rhombohedral Hf3CN (R3m)
functional: GGA-PBEsol
cell volume per atom: 14.1 A^3/atom

rhombohedral Mg6SeTe5 (R3)
functional: vdW-DF3-opt2
cell volume per atom: 32.1 A^3/atom

InGaAlP3 (Pmm2)
functional: GFN1-xTB (tight binding)
cell volume per atom: 23.1 A^3/atom

monoclinic AuSn (P2_1/m)
functional: GGA-PBEsol
cell volume per atom: 21.4 A^3/atom
measured: AuSn (P63/mmc): volume = 22.35 Å³/atom (diffraction)

wurtzite MgTe
functional: WC
cell volume per atom: 33.4 A^3/atom
measured: volume = 33.00 Å³/atom (diffraction)

monoclinic AgAl5 (C2/m)
functional: EAM (force field)
cell volume per atom: 16.7 A^3/atom

tetragonal HfTiSn (I4mm)
functional: OFR2
cell volume per atom: 19.6 A^3/atom

Ti3Cu4 (I4/mmm), +2% biaxial strain in the (001) plane
functional: EAM (force field)
cell volume per atom: 14.6 A^3/atom
measured: unstrained Ti3Cu4 (I4/mmm): volume = 13.86 Å³/atom (diffraction)

Ba2SrCdS4 (P2/m)
functional: MACE-MPA-0 (machine-learned potential)
cell volume per atom: 28.8 A^3/atom

rhombohedral HgBe4STe4 (R3m)
functional: SOGGA
cell volume per atom: 22.4 A^3/atom

A15 Nb3Au, (111) biaxial strain, ε = +1.5%
functional: PET-OMat-S (machine-learned potential)
cell volume per atom: 18.1 A^3/atom
measured: unstrained Nb3Au (Pm-3n): volume = 17.73 Å³/atom (diffraction)

Be2CuAlTe4 (I-42m)
functional: HISS
cell volume per atom: 24.8 A^3/atom

rhombohedral RbNa2YCl6 (R3)
functional: LDA
cell volume per atom: 26.3 A^3/atom

trigonal Ga3AlN4 (P3m1)
functional: LDA
cell volume per atom: 10.9 A^3/atom

Cs2SrMnI4Br2 (I4/mmm)
functional: MACE-MPA-0 (machine-learned potential)
cell volume per atom: 43.7 A^3/atom

rhombohedral ScAlN2 (R3m), (0001) biaxial strain, ε = +1%
functional: PET-OMAD-S (machine-learned potential)
cell volume per atom: 12.5 A^3/atom